[r2SCAN+rVV10] B20 FeGe (P213): net magnetic moment = 1.00 μB per atom [lab value: saturation moment per atom = 0.5 μB (cubic B20)]